Simulation summary

tetragonal HgZn2Sn3P6 in P-4m2, Nb(Sn) center (site 2 of 2), 1 in every 6 substituted by DFT (PBE) (remark: doubtful: the moment doesn't fit the electron count, so bands are partly filled on this k-mesh) -> net spin magnetization integrated over the cell 0.779 μB, maximum site-projected spin moment 0.446 μB
Be2Zn3S4Se in R3m, neutral Se-on-S antisite (site 2 of 4), 40-atom cell by r2SCAN meta-GGA -> mean radial shift ⟨Δr⟩ of the defect's first neighbours (negative if inward) 0.079 Å, maximum host-atom displacement Δr_max 0.095 Å
monoclinic YScTa2O8 in P2, Zr(Sc) center, 1 in every 4 substituted by r2SCAN meta-GGA -> lattice constant a 4.991 Å, lattice parameter b 5.630 Å, unit-cell parameter c 5.191 Å, mean distance between the dopant and its 6 nearest neighbours 2.153 Å, per-atom volume change ΔV/V0 -0.417 %
trigonal Ga4Al2N5P in P3m1, neutral V(Al) center (next to 1 N), 36 atoms/cell by DFT (PBE) -> DOS within ~0.4 eV of EF 0.056 states/eV per atom
orthorhombic Ta2WSi6(001) in C222, 6.6 Å thick by DFT (PBEsol) -> DOS within ~0.2 eV of EF 0.785 states/eV per atom
orthorhombic KLaC2O6 in Pmn2_1 by DFT (PBEsol) -> ΔHf -2.24 eV/atom
NaCl-type thallium monoiodide by DFT (PBE) -> average volume per atom 45.2 Å³ per atom [lab value: TlI (Pm-3m): volume 36.99 Å³/atom (diffraction)]
L1₁-ordered PtCu(11-20), 5.5 Å thick by DFT-LDA (remark: doubtful) -> DOS within ~0.2 eV of EF 0.718 states/eV per atom
monoclinic Sn2Si4C5Ge in Pm, neutral C(Sn) center (4-fold site), 24-atom host supercell, chemical potentials taken from the elemental phases by DFT (PBEsol) -> E_f 1.99 eV
monoclinic ZrTiGe2Si2 in C2 by DFT-LDA (remark: doubtful: it includes the strain energy of another functional's geometry) -> ΔHf -0.57 eV/atom
rhombohedral LaGaO3 in R-3c, neutral Ga vacancy, 30-atom cell by DFT (PBEsol) -> net spin magnetization integrated over the cell 3 μB, maximum site-projected spin moment 0.346 μB
rhombohedral Cu4SnAs10 in R3m, Pt(Cu) center (4-fold site), 1 in every 8 substituted by WC (remark: doubtful: it includes the strain energy of another functional's geometry) -> ΔE_sub 0.11 eV
trigonal WVS2Se2 in P3m1, neutral O(i) center, 24-atom host supercell, chemical potentials taken from the elemental phases by PBE+D3(BJ) -> E_f -0.33 eV
rhombohedral ordered CdSe0.5Te0.5 in R3m, vanadium on the Cd site (next to 3 Se and 1 Te), 1 in every 14 substituted by DFT (PBE) (remark: doubtful: the moment doesn't fit the electron count, so bands are partly filled on this k-mesh) -> net spin magnetization integrated over the cell 2.75 μB, maximum site-projected spin moment 2.794 μB
trigonal ordered Cd0.5Zn0.5Se(11-20) in P3m1, 8.1 Å thick by r2SCAN+D4 -> E_vac − E_CBM 3.71 eV
rhombohedral La6YLuO12 in R-3 by DFT (PBE) (remark: doubtful) -> directionally averaged hole effective mass (harmonic mean) 2.342 m_0